| Crystal | Space group | Case | Theory | Remark | Result | measured |
|---|---|---|---|---|---|---|
| Li2CdSTe | P3m1 | - | r2SCAN+SOC | - | hole conductivity effective mass (directional harmonic mean) 0.343 m₀ | - |
| MnFe2Al | F-43m | - | DFT-LDA | not the ground state; doubtful: the run may have ended in a false, metastable or unconverged electronic or spin state | DOS within ~0.2 eV of E_F 0.734 states/eV per atom; maximum local spin moment 1.958 μB | - |
| LaSm3N4 | Pm-3m | - | r2SCAN meta-GGA | doubtful: the average over energy may be far from the value at the Fermi level itself, and can even change the other way | DOS within ~0.2 eV of E_F 0.576 states/eV per atom | - |
| Mo2GaC MAX phase | - | -2.4% uniaxial strain along [0001] | DFT-LDA | - | theoretical E_g 0.00 eV | unstrained Mo2GaC (P63/mmc): band gap 0 eV (a metal, no gap) |